1. theta-tantalum(III) nitride: DFT (PBEsol) (remark: without LO-TO splitting) ω_max(Γ) 554 cm-1
2. rhombohedral Sn3Si4Ge7 in R3m, R3m ordered phase, 29% dissimilar pairs: GFN1-xTB (tight binding) (remark: without LO-TO splitting) ω_max(Γ) 345 cm-1
3. trigonal WMoSe2Te2 in P3m1, -1.6% uniaxial strain parallel to [1-100]: PBE+D3(BJ) (remark: without LO-TO splitting) ω_max(Γ) 322 cm-1
4. trigonal ordered Sn0.2Si0.8C in P3m1, (11-20)-plane biaxial strain: +1.5%: GFN1-xTB (tight binding) (remark: without LO-TO splitting) ω_max(Γ) 829 cm-1
5. rock-salt AgF in Fm-3m, +2.4% uniaxial strain along [001], other dimensions held: optB88-vdW (remark: doubtful; without LO-TO splitting) ω_max(Γ) 165 cm-1 [experimental value: unstrained AgF (Fm-3m): zone-centre TO phonon = 176 cm⁻¹ (low temperature)]
6. orthorhombic ordered GaP0.25As0.75 in Amm2: r2SCAN meta-GGA (remark: without LO-TO splitting) ω_max(Γ) 345 cm-1
7. rhombohedral CaAl2TiO6 in R32: DFT (PBE) (remark: without LO-TO splitting) ω_max(Γ) 784 cm-1
8. tetragonal CuO (copper monoxide) in P4_2/mmc: PET-OMAD-S (machine-learned potential) (remark: without LO-TO splitting) ω_max(Γ) 527 cm-1 [experimental value: CuO (monoclinic (tenorite), C2/c): highest zone-centre phonon = 625 cm⁻¹ (powder, 300 K, Raman spectroscopy)]
9. tetragonal RbAgO in P4/nmm: SevenNet-l3i5+D3(BJ) (machine-learned potential) (remark: doubtful: it relaxed to a cell whose proportions differ from the given one's by over 8%; without LO-TO splitting) ω_max(Γ) 602 cm-1
10. PbMnO3 in P63/mmc: DFT (PBE) (remark: without LO-TO splitting) ω_max(Γ) 644 cm-1
11. cubic perovskite rubidium magnesium trifluoride in Pm-3m: DFT (PBE) (remark: without LO-TO splitting) ω_max(Γ) 362 cm-1
12. In3GaN4 in Pm, +3.6% shear strain between [010] and [100]: DFT (PBEsol) (remark: without LO-TO splitting) ω_max(Γ) 610 cm-1
13. rock salt titanium(IV) carbide: r2SCAN meta-GGA (remark: without LO-TO splitting) ω_max(Γ) 510 cm-1
14. NiAs-type aluminium arsenide in P6_3/mmc: DFT (PBEsol) (remark: without LO-TO splitting) ω_max(Γ) 383 cm-1 [experimental value: AlAs (zinc blende, F-43m): highest zone-centre phonon = 363 cm⁻¹ (Raman)]
15. vacancy-ordered double perovskite cesium hexaiodoplatinate(IV): r2SCAN meta-GGA (remark: without LO-TO splitting) ω_max(Γ) 174 cm-1 [experimental value: highest zone-centre phonon = 180 cm⁻¹ (powder, far-infrared ATR-FTIR)]
16. orthorhombic Mg2GeZnO4 in Amm2: MACE-MPA-0 (machine-learned potential) (remark: without LO-TO splitting) ω_max(Γ) 536 cm-1
17. hexagonal ordered Sc0.5Al0.5N in P-6m2, at the lattice parameters of InAlN2: DFT-LDA (remark: without LO-TO splitting) ω_max(Γ) 641 cm-1
18. monoclinic YSc3AlN5 in Cm: PET-OMAD-S (machine-learned potential) (remark: without LO-TO splitting) ω_max(Γ) 659 cm-1
19. alpha-quartz silicon(IV) oxide in P3_221, (0001)-plane biaxial strain: +2%: DFT (PBE) (remark: without LO-TO splitting) ω_max(Γ) 1142 cm-1 [experimental value: unstrained SiO2 (P3221): highest zone-centre phonon = 1157 cm⁻¹ (1.5 K, infrared reflectivity fit)]
20. tetragonal ordered In0.5Al0.5P in P-4m2, -1.5% biaxial strain in (001), no Poisson relaxation: DFT (PBEsol) (remark: without LO-TO splitting) ω_max(Γ) 432 cm-1
21. AuAlS2 in P63/mmc: DFT (PBE) (remark: without LO-TO splitting) ω_max(Γ) 482 cm-1
22. CuAu-type In0.5Ga0.5As: PET-OMAD-S (machine-learned potential) (remark: without LO-TO splitting) ω_max(Γ) 236 cm-1
23. orthorhombic Ga2AlAs3 in Imm2, (001)-plane biaxial strain: -1.6%: PBE+D3(BJ) (remark: without LO-TO splitting) ω_max(Γ) 373 cm-1
24. hexagonal RbTlTe2 in P6_3/mmc: WC (remark: without LO-TO splitting) ω_max(Γ) 123 cm-1